Simulation summary

| crystal | symmetry | case | theory | average volume per atom [Å^3/atom] | expt. |
|---|---|---|---|---|---|
| rhombohedral HgPbSeTe | #160 | - | PET-OMAD-S (machine-learned potential) | 36.9 | - |
| cubic Pb3In | #225 | - | PBEsol | 29.0 | - |
| trigonal germanium diselenide | #164 | - | vdW-DF-C09 | 22.2 | - |
| α-silicon nitride | #159 | +2.4% (0001) biaxial strain | PBE | 11.1 | unstrained Si3N4 (P31c): volume 10.49 Å³/atom (diffraction) |
| hexagonal ordered In0.5Ga0.5Se | #187 | - | PBE+D3(BJ) | 26.7 | - |
| orthorhombic IrCoGeSi | #31 | - | r2SCAN | 13.6 | - |
| orthorhombic AlRe3 | #63 | - | PBEsol | 14.6 | - |
| beta-strontium bromide | #225 | - | PBEsol | 32.6 | SrBr2 (P4/n): volume 32.08 Å³/atom (diffraction) |
| Ga3Al2InN3P3 | P31m | +3% biaxial strain in the (11-20) plane | MS2 | 16.7 | - |
| PbCaTi2O6 | R3m | - | revPBE | 12.7 | - |
| white tin (tin) | - | under 2 GPa pressure | PET-OMat-S (machine-learned potential) | 27.3 | Sn (I41/amd) at ambient pressure: volume 27.05 Å³/atom (diffraction) |
| orthorhombic ordered Sn0.25Ge0.25Si0.5O2 | #44 | +1.5% axial strain in the [010] direction | optB88-vdW | 9.7 | - |